First-principles data

Formula  Space group  System  Theory  Remark  Top optical phonon [cm⁻¹]  expt.
orthorhombic BN  No. 42  (010)-plane biaxial strain: -3.6%, cell clamped out of plane  GFN1-xTB (tight binding)  without LO-TO splitting  1486  unstrained BN (hexagonal, AA' stacking, P63/mmc): highest zone-centre phonon 1366 cm⁻¹ (Raman spectroscopy)
NbO2  -  sheet  DFT-PBE  without LO-TO splitting  609  -
TaRuAgAl  F-43m  -  PET-OMAD-S (machine-learned potential)  without LO-TO splitting  260  -
monoclinic NbTaP2  No. 7  biaxially strained by +1% in the (001) plane  DFT-PBEsol  without LO-TO splitting  404  -
orthorhombic FePI  No. 31  at the lattice parameters of FeAsI  DFT-r2SCAN  without LO-TO splitting  359  -
D022 Al3Ta  No. 139  -1% uniaxial deformation along [110]  EAM (force field)  without LO-TO splitting  290  -
trigonal Cd2SeTe  No. 156  biaxially strained by +2.25% in the (0001) plane  PBE+D3  without LO-TO splitting  171  -
hexagonal SnSiC2  No. 186  -  PET-OMAD-S+D3(BJ) (machine-learned potential)  without LO-TO splitting  879  -
orthorhombic Ti3ScC4  No. 65  -  MACE-MPA-0 (machine-learned potential)  without LO-TO splitting  704  -
InAgCs2Cl6 double perovskite  No. 225  -  PBE+D3(BJ)  without LO-TO splitting  271  highest zone-centre phonon 298 cm⁻¹ (powder, Raman spectroscopy)
rhombohedral AlGa6P3As4  No. 160  -  SevenNet-l3i5 (machine-learned potential)  without LO-TO splitting  351  -
IrSi2  Fm-3m  +2.4% uniaxial strain along [001]  DFT-PBEsol  without LO-TO splitting  320  -
tetragonal TiPbO3  No. 99  -  DFT-PBEsol  without LO-TO splitting  653  highest zone-centre phonon 626.8 cm⁻¹ (tetragonal perovskite, ceramic, 300 K, unpolarised Raman)
tetragonal TaTiCN  No. 123  -  WC  without LO-TO splitting  627  -
trigonal Bi2Mg2Ca  No. 164  -4.5% uniaxial deformation along [11-20]  WC  without LO-TO splitting  238  -
trigonal LuBiO3  No. 156  -  PBE+D3  without LO-TO splitting  470  -
3C-SiC  No. 216  (111)-plane biaxial strain: +1%, cell clamped out of plane  PET-OMat-S (machine-learned potential)  without LO-TO splitting  769  unstrained SiC (3C (zinc blende), F-43m): highest zone-centre phonon 797.5 cm⁻¹ (292 K, FTIR reflectance)
rhombohedral Hg5S3Se2  No. 160  -  PET-MAD-S 1.6 (machine-learned potential)  without LO-TO splitting  268  -
tetragonal V2CN  No. 123  biaxially strained by -0.8% in the (110) plane  GFN1-xTB (tight binding)  without LO-TO splitting  513  -
ScBi2AlO6  P-6m2  -  DFT-r2SCAN  without LO-TO splitting  814  -
ScIr  Pm-3m  on the lattice of LuIr  DFT-PBEsol  without LO-TO splitting  159  -
rhombohedral GaInSb2  No. 166  -  DFT-PBE  without LO-TO splitting  115  -
rhombohedral In5P3As2  No. 160  -  GFN1-xTB (tight binding)  without LO-TO splitting  348  -
CsCl-type MgPd  Pm-3m  +3% uniaxial strain along [001], other dimensions held  AM05  without LO-TO splitting  241  -